{"formula": "wurtzite AlN", "sg": "P63mc", "case": "In on Al's site, neutral, 1e20 defects/cm³, averaged over directions", "xc": "HSE06 (partly with r2SCAN force constants) + T-matrix and Boltzmann transport", "remark": "the same calculation in r2SCAN missed its lab check", "kL (T = 200 K) [W/(m K)]": 190, "kL (T = 400 K) [W/(m K)]": 110, "kL (T = 600 K) [W/(m K)]": 78.7}
{"formula": "carbon", "sg": "No. 227", "case": "Br(C), charge state +1, free-carrier scattering neglected, defect concentration 1 × 10²⁰ cm⁻³", "xc": "r2SCAN + T-matrix and Boltzmann transport", "remark": "this method missed its lab check on dopants that give free carriers", "kL (T = 200 K) [W/(m K)]": 666, "kL (T = 400 K) [W/(m K)]": 374, "kL (T = 600 K) [W/(m K)]": 344}
{"formula": "diamond cubic silicon", "case": "Ge(Si), defect conc. 1E20/cm³, charge 0", "xc": "r2SCAN + T-matrix and Boltzmann transport", "remark": "this method missed its lab check", "kL (T = 200 K) [W/(m K)]": 156, "kL (T = 400 K) [W/(m K)]": 77.2, "kL (T = 600 K) [W/(m K)]": 52.0}
{"formula": "c-boron arsenide", "case": "Fe(i), neutral charge state, spin moment 2 μB, defect density 1×10²⁰ cm⁻³", "xc": "r2SCAN + T-matrix and Boltzmann transport", "remark": "this method missed its lab check; leaves out scattering by the defect's spin or reorientation", "kL (T = 200 K) [W/(m K)]": 206, "kL (T = 400 K) [W/(m K)]": 117, "kL (T = 600 K) [W/(m K)]": 90.2}
{"formula": "4H-silicon carbide", "case": "substitutional vanadium on the carbon site, 4H structure, k-site C replaced by V at 1x10^20 cm^-3, charge-neutral, spin state 2S = 3, relaxed to an off-site interstitial-plus-vacancy-type configuration, average over all directions", "xc": "HSE06 (partly with r2SCAN force constants) + T-matrix and Boltzmann transport", "remark": "the same calculation in r2SCAN missed its lab check; leaves out scattering by the defect's spin or reorientation; from a small supercell, whose images affect the defect strongly", "kL (T = 200 K) [W/(m K)]": 313, "kL (T = 400 K) [W/(m K)]": 133, "kL (T = 600 K) [W/(m K)]": 91.3}
{"formula": "indium gallium zinc oxide", "sg": "No. 160", "case": "zinc vacancies, ordered host, defect charge -2, defect density 1E20/cm³, carrier scattering of phonons omitted, direction-averaged", "xc": "r2SCAN + T-matrix and Boltzmann transport", "remark": "this method missed its lab check on dopants that give free carriers; the defect's scattering is probably a little low; the real, disordered material conducts heat much less well; a lower structure may have been missed; this charge state may not be the stable one", "kL (T = 200 K) [W/(m K)]": 28.6, "kL (T = 400 K) [W/(m K)]": 13.8, "kL (T = 600 K) [W/(m K)]": 9.29}
{"formula": "sapphire (alumina)", "case": "Be(Al), charge state +3, off-center Be, free-carrier scattering neglected, defect concentration 1×10²⁰ cm⁻³, directionally averaged", "xc": "PBEsol (partly with r2SCAN force constants) + T-matrix and Boltzmann transport", "remark": "the same calculation in r2SCAN missed its lab check on dopants that give free carriers; the defect's scattering is probably a little low", "kL (T = 200 K) [W/(m K)]": 43.3, "kL (T = 400 K) [W/(m K)]": 20.1, "kL (T = 600 K) [W/(m K)]": 13.8}
{"formula": "zinc-blende boron nitride", "case": "Be(B), charge state -1, free-carrier scattering neglected, defect concentration 1 × 10²⁰ cm⁻³", "xc": "HSE06 (partly with r2SCAN force constants) + T-matrix and Boltzmann transport", "remark": "the same calculation in r2SCAN missed its lab check on dopants that give free carriers; the defect's scattering is probably a little low", "kL (T = 200 K) [W/(m K)]": 1570, "kL (T = 400 K) [W/(m K)]": 575, "kL (T = 600 K) [W/(m K)]": 414}
{"formula": "alpha-Ga2O3", "sg": "R-3c", "case": "Hf on Ga's site, charge +1, no free-carrier scattering, 1e20 defects/cm³, averaged over directions", "xc": "r2SCAN + T-matrix and Boltzmann transport", "remark": "this method missed its lab check on dopants that give free carriers; the defect's scattering is probably a little low", "kL (T = 200 K) [W/(m K)]": 21.6, "kL (T = 400 K) [W/(m K)]": 10.3, "kL (T = 600 K) [W/(m K)]": 6.97}
{"formula": "rutile tin dioxide", "case": "C(O), defect charge +4, off-center C resembling an interstitial next to a vacancy, scattering by free carriers excluded, 1e20 defects per cm³, mean over crystal directions", "xc": "HSE06 (partly with r2SCAN force constants) + T-matrix and Boltzmann transport", "remark": "the same calculation in r2SCAN missed its lab check on dopants that give free carriers; the defect's scattering is probably a little low; rough, as a distortion around the defect is nearly unstable", "kL (T = 200 K) [W/(m K)]": 24.1, "kL (T = 400 K) [W/(m K)]": 15.7, "kL (T = 600 K) [W/(m K)]": 11.9}
{"formula": "zinc-blende GeSi", "sg": "F-43m", "case": "Ni on Si's site, ordered model, neutral, 1e20 defects/cm³", "xc": "r2SCAN + T-matrix and Boltzmann transport", "remark": "this method missed its lab check; rough, as its electronic state depends on the k-points; the real, disordered material conducts heat much less well", "kL (T = 200 K) [W/(m K)]": 26.0, "kL (T = 400 K) [W/(m K)]": 19.4, "kL (T = 600 K) [W/(m K)]": 16.2}
{"formula": "zinc-blende indium arsenide", "sg": "No. 216", "case": "Be(In), charge state -1, free-carrier scattering neglected, defect concentration 1 × 10²⁰ cm⁻³", "xc": "r2SCAN + T-matrix and Boltzmann transport", "remark": "this method missed its lab check on dopants that give free carriers; the defect's scattering is probably a little low; the host's gap nearly or wholly closes in this functional", "kL (T = 200 K) [W/(m K)]": 24.0, "kL (T = 400 K) [W/(m K)]": 12.7, "kL (T = 600 K) [W/(m K)]": 8.25}
{"formula": "baddeleyite-type hafnium oxide", "case": "B(Hf), defect charge -1, off-center B resembling an interstitial next to a vacancy, scattering by free carriers excluded, 1e20 defects per cm³, mean over crystal directions", "xc": "HSE06 (partly with r2SCAN force constants) + T-matrix and Boltzmann transport", "remark": "the same calculation in r2SCAN missed its lab check on dopants that give free carriers; the defect's scattering is probably a little low; the host's anharmonic force constants fit less well than usual", "kL (T = 200 K) [W/(m K)]": 13.9, "kL (T = 400 K) [W/(m K)]": 7.75, "kL (T = 600 K) [W/(m K)]": 5.57}
{"formula": "MgO", "sg": "Fm-3m", "case": "Sc on Mg's site, charge +1, no free-carrier scattering, 1e20 defects/cm³", "xc": "r2SCAN + T-matrix and Boltzmann transport", "remark": "this method missed its lab check on dopants that give free carriers; the defect's scattering is probably a little low", "kL (T = 200 K) [W/(m K)]": 76.3, "kL (T = 400 K) [W/(m K)]": 35.6, "kL (T = 600 K) [W/(m K)]": 22.7}
{"formula": "bixbyite In2O3", "sg": "Ia-3", "case": "Ni on In's site, S6-symmetric In site, charge +1, no free-carrier scattering, 1e20 defects/cm³", "xc": "HSE06 (partly with r2SCAN force constants) + T-matrix and Boltzmann transport", "remark": "the same calculation in r2SCAN missed its lab check on dopants that give free carriers; the defect's scattering is probably a little low; the change in the bonds probably reaches beyond the atoms calculated", "kL (T = 200 K) [W/(m K)]": 19.6, "kL (T = 400 K) [W/(m K)]": 8.81, "kL (T = 600 K) [W/(m K)]": 5.99}
{"formula": "zinc-blende indium phosphide", "sg": "No. 216", "case": "O(P), charge state -1, free-carrier scattering neglected, defect concentration 1 × 10²⁰ cm⁻³", "xc": "HSE06 (partly with r2SCAN force constants) + T-matrix and Boltzmann transport", "remark": "the same calculation in r2SCAN missed its lab check on dopants that give free carriers; the defect's scattering is probably a little low; from a small supercell, whose images affect the defect strongly", "kL (T = 200 K) [W/(m K)]": 42.7, "kL (T = 400 K) [W/(m K)]": 23.8, "kL (T = 600 K) [W/(m K)]": 16.5}
{"formula": "wurtzite BeO", "sg": "P63mc", "case": "interstitial Li, charge +1, no free-carrier scattering, 1e20 defects/cm³, averaged over directions", "xc": "PBEsol (partly with r2SCAN force constants) + T-matrix and Boltzmann transport", "remark": "the same calculation in r2SCAN missed its lab check on dopants that give free carriers; the defect's scattering is probably a little low", "kL (T = 200 K) [W/(m K)]": 465, "kL (T = 400 K) [W/(m K)]": 180, "kL (T = 600 K) [W/(m K)]": 116}
{"formula": "zinc-blende aluminum arsenide", "sg": "No. 216", "measured": "thermal conductivity = 0.91 W/(cm K)", "xc": "r2SCAN + Boltzmann transport (3- and 4-phonon and isotope scattering)", "remark": "only informally compared with measurements", "kL (T = 200 K) [W/(m K)]": 174, "kL (T = 300 K) [W/(m K)]": 101, "kL (T = 400 K) [W/(m K)]": 68.9, "kL (T = 600 K) [W/(m K)]": 40.1}
{"formula": "β-silicon nitride", "case": "In(Si), charge state -1, free-carrier scattering neglected, defect concentration 1 × 10²⁰ cm⁻³, directionally averaged", "xc": "r2SCAN + T-matrix and Boltzmann transport", "remark": "this method missed its lab check on dopants that give free carriers; the defect's scattering is probably a little low; may not be converged in the phonon mesh; this method makes the pure crystal's conductivity far too high", "kL (T = 200 K) [W/(m K)]": 83.1, "kL (T = 400 K) [W/(m K)]": 51.9, "kL (T = 600 K) [W/(m K)]": 39.1}
{"formula": "diamond-cubic Ge", "sg": "Fd-3m", "case": "interstitial Ni, neutral, 1e20 defects/cm³", "xc": "r2SCAN + T-matrix and Boltzmann transport", "remark": "this method missed its lab check; rough, as an atom is too loosely held to be harmonic", "kL (T = 200 K) [W/(m K)]": 59.9, "kL (T = 400 K) [W/(m K)]": 31.9, "kL (T = 600 K) [W/(m K)]": 21.9}
{"formula": "zinc-blende GaP", "sg": "F-43m", "measured": "thermal conductivity = 110 W/(m K) (300 K)", "xc": "PBEsol (partly with r2SCAN force constants) + Boltzmann transport (3- and 4-phonon and isotope scattering)", "remark": "only informally compared with measurements", "kL (T = 200 K) [W/(m K)]": 166, "kL (T = 300 K) [W/(m K)]": 96.9, "kL (T = 400 K) [W/(m K)]": 65.4, "kL (T = 600 K) [W/(m K)]": 37.7}
{"formula": "hexagonal indium nitride", "case": "Ge(In), charge state +1, free-carrier scattering neglected, defect concentration 1 × 10²⁰ cm⁻³, directionally averaged", "xc": "HSE06 (partly with r2SCAN force constants) + T-matrix and Boltzmann transport", "remark": "the same calculation in r2SCAN missed its lab check on dopants that give free carriers; the defect's scattering is probably a little low", "kL (T = 200 K) [W/(m K)]": 116, "kL (T = 400 K) [W/(m K)]": 57.9, "kL (T = 600 K) [W/(m K)]": 39.0}
{"formula": "zinc-blende aluminum phosphide", "case": "As(Al), charge state +2, free-carrier scattering neglected, defect concentration 1 × 10²⁰ cm⁻³", "xc": "HSE06 (partly with r2SCAN force constants) + T-matrix and Boltzmann transport", "remark": "the same calculation in r2SCAN missed its lab check on dopants that give free carriers; the defect's scattering is probably a little low", "kL (T = 200 K) [W/(m K)]": 87.1, "kL (T = 400 K) [W/(m K)]": 46.8, "kL (T = 600 K) [W/(m K)]": 32.5}
{"formula": "wurtzite gallium nitride", "sg": "No. 186", "case": "Mn(Ga), charge state 0, 4 unpaired spins, defect concentration 1e20 cm⁻³, isotropic average", "xc": "PBEsol (partly with r2SCAN force constants) + T-matrix and Boltzmann transport", "remark": "the same calculation in r2SCAN missed its lab check; leaves out scattering by the defect's spin or reorientation; from a small supercell, whose images affect the defect strongly; sensitive to a small gap between the defect's levels", "kL (T = 200 K) [W/(m K)]": 189, "kL (T = 400 K) [W/(m K)]": 104, "kL (T = 600 K) [W/(m K)]": 72.5}